rev-vdW-DF2 predicts that Ge₂BiSbSe₆ in Cm (remark: doubtful: it includes the strain energy of another functional's geometry) has an energy of formation of -0.2 eV/atom.
rVV10 gives C₂H₆N₄Se₂ in P2₁/c a volume of 11 Å³/atom.
PBEsol predicts that In2O3 in Cmcm has a volume of 12 Å³/atom. Experiment gives In2O3 (R-3c) a volume of 12.61 Å³/atom (diffraction).
HSE06 gives CrFe₂S₄ in P1̄ a calculated band gap of 0.0 eV.
PBEsol predicts that Yb₃Ag₂HgGe₃ in Ima2 has an energy of formation of -0.6 eV/atom.
r2SCAN+D3(BJ) predicts that C₁₂H₃₂N₂S₉ in C2 has a lowest optical phonon at the zone centre (negative if imaginary) of -53.88 cm⁻¹, a mean electronic relative permittivity of 2.923 and a long-wavelength refractive index (mean over directions) of 1.710.
PET-MAD-S 1.6 (machine-learned potential) predicts that ordered RbZn₀.₅Hg₀.₅F₃ in Fm3̄m has a volume of 16 Å³/atom.
r2SCAN+D3(BJ) predicts that TaPtSe4 in P2/m has a volume of 23 Å³/atom.
r2SCAN+D3(BJ)-ATM gives MgZrGa₆ in C2/m (C2/m configuration) (remark: doubtful: it includes the strain energy of another functional's geometry) an energy of formation of -0.3 eV/atom.
LDA predicts that D022 NbAl₃ has a density of states within about 0.2 eV of the Fermi level of 0.160 states/eV per atom and a mean Fermi velocity of 2.956 10⁵ m/s.
optPBE-vdW gives ordered Cd₀.₂Zn₀.₈S₀.₄Se₀.₆ in R3m ((0001) biaxial strain, ε = -1.2%) a hole mass (harmonic mean over directions) of 0.267 m_e.
HSE06 predicts that LaSmRh₄Si₄ in Cmmm has a calculated band gap of 0.0 eV.
GLLB-SC gives Hf3ZrO8 in P-4m2 (-3% biaxial strain in the (001) plane, other dimensions held) a mean electron mass of 1.13 m_e.
EV93 gives ordered PbTe₀.₅Se₀.₅ in P4/mmm (at the lattice parameters of Ba₂TeSe) a density of states within about 0.2 eV of the Fermi level of 0.424 states/eV per atom and a mean Fermi velocity of 2.974 10⁵ m/s.
r2SCAN+D3(BJ) gives W₂ReSSe₅ in Cm a shortest distance from Re to its first shell of neighbours of 2.366 Å and a longest distance from Re to its first shell of neighbours of 2.535 Å.
optB88-vdW predicts that TaAgCu in P4/nmm (remark: doubtful: it includes the strain energy of another functional's geometry) has an energy of formation of 0.1 eV/atom.
AM05 gives Y₉Al₃SO₂ in P3̄m1 (remark: doubtful: it includes the strain energy of another functional's geometry) an energy of formation of -1.2 eV/atom.
HSE06+D3(BJ) predicts that oxammite (C₂H₁₀N₂O₅) (at 2 gigapascals) has a mean electron mass of 1.60 m_e.
PET-OMat-S (machine-learned potential) gives CuCN₂ in P6₃/mmc an elastic constant C11 of 61.60 GPa, an elastic constant C12 of 134.0 GPa, an elastic constant C13 of 80.95 GPa, an elastic constant C33 of 336.8 GPa and an elastic constant C44 of 12.17 GPa.
rev-vdW-DF2 gives VTe₂ in P6̄m2 (at the lattice parameters of MoTe₂) a density of states within about 0.2 eV of the Fermi level of 0.456 states/eV per atom, a spin polarisation near the Fermi level of 0.79 % and a largest spin moment on one atom of 0.887 μB.
rev-vdW-DF2 predicts that TlGaSSe in P6₃mc (uniaxially strained by +3.6% along [112̄0]) has an energy relative to the unstrained cell of 5.367 meV/atom and a uniaxial stress, positive in tension of 1.801 GPa.
SCAN gives Fr₂SnH₆ in P3̄m1 a volume of 19 Å³/atom.
r2SCAN+rVV10 predicts that NbW₄Co₅ in P4/mmm has a density of states within about 0.2 eV of the Fermi level of 1.214 states/eV per atom.
PBEsol predicts that CaScAl₆ in P4/mmm ((001) biaxial strain, ε = +3%) has a volume of 19 Å³/atom.